First-principles data

* rhombohedral ordered AlAs$_{0.5}$Sb$_{0.5}$ in #160, +2% (11$\bar{2}$0) biaxial strain, out-of-plane dimension fixed: CHGNet 0.3.0 (machine-learned potential) (remark: without LO-TO splitting) highest optical phonon frequency at Γ 243 cm^-1
* B19 TiPd, +4.5% strain along [010], no Poisson relaxation: r²SCAN (remark: without LO-TO splitting) highest optical phonon frequency at Γ 218 cm^-1
* monoclinic indium monosulfide (InS) in #12: PBE+D3(BJ) (remark: without LO-TO splitting) highest optical phonon frequency at Γ 293 cm^-1 [lab value: InS (Pnnm): highest zone-centre phonon 317.6 cm⁻¹ (single crystal, 300 K, Raman scattering)]
* cubic Mo$_{3}$SiC$_{4}$ in #215: PET-OMat-S (machine-learned potential) (remark: without LO-TO splitting) highest optical phonon frequency at Γ 690 cm^-1
* rhombohedral RuNiSi$_{4}$ in #166: PET-OMat-S (machine-learned potential) (remark: without LO-TO splitting) highest optical phonon frequency at Γ 344 cm^-1
* ReO3-type tungsten trioxide, (001)-plane biaxial strain: +3%: GGA-PBE (remark: without LO-TO splitting) highest optical phonon frequency at Γ 536 cm^-1
* monoclinic ZrSiN$_{2}$O in #8: MACE-MPA-0 (machine-learned potential) (remark: without LO-TO splitting) highest optical phonon frequency at Γ 814 cm^-1
* orthorhombic ordered Hf$_{0.5}$Zr$_{0.5}$SiO$_{4}$ in #47: PET-OMat-S (machine-learned potential) (remark: without LO-TO splitting) highest optical phonon frequency at Γ 919 cm^-1 [lab value: Hf0.5Zr0.5SiO4 (alloy, I41/amd): highest zone-centre phonon 1014 cm⁻¹ (Raman spectroscopy)]
* SrPbTi2O6 in Amm2: MACE-MPA-0 (machine-learned potential) (remark: without LO-TO splitting) highest optical phonon frequency at Γ 709 cm^-1
* hexagonal germanium dioxide: MACE-MPA-0 (machine-learned potential) (remark: without LO-TO splitting) highest optical phonon frequency at Γ 851 cm^-1 [lab value: highest zone-centre phonon 960 cm⁻¹ (Raman)]
* trigonal ordered Ga$_{0.5}$Al$_{0.5}$N in #156, -2.25% [0001] uniaxial strain: GGA-PBE (remark: without LO-TO splitting) highest optical phonon frequency at Γ 708 cm^-1
* trigonal ordered CuAl$_{0.5}$Ga$_{0.5}$O$_{2}$ in #164, pressurized to 3 GPa: GGA-PBEsol (remark: without LO-TO splitting) highest optical phonon frequency at Γ 791 cm^-1
* rhombohedral ordered Si$_{0.5}$Ge$_{0.5}$ in #166, (0001)-plane biaxial strain: -1%: PET-MAD-S 1.6 (machine-learned potential) (remark: without LO-TO splitting) highest optical phonon frequency at Γ 471 cm^-1 [lab value: Si0.5Ge0.5 (diamond-type random alloy, Fd-3m): highest zone-centre phonon 490 cm⁻¹ (film, 300 K, Raman scattering)]
* tetragonal ordered Mg$_{0.5}$Zn$_{0.5}$O in #115, +1.5% shear deformation between [100] and [001]: GGA-PBE (remark: without LO-TO splitting) highest optical phonon frequency at Γ 518 cm^-1
* delta-hafnium nitride: RPBE (remark: without LO-TO splitting) highest optical phonon frequency at Γ 468 cm^-1
* rhombohedral CaZnSeTe in #160: GGA-PBEsol (remark: without LO-TO splitting) highest optical phonon frequency at Γ 203 cm^-1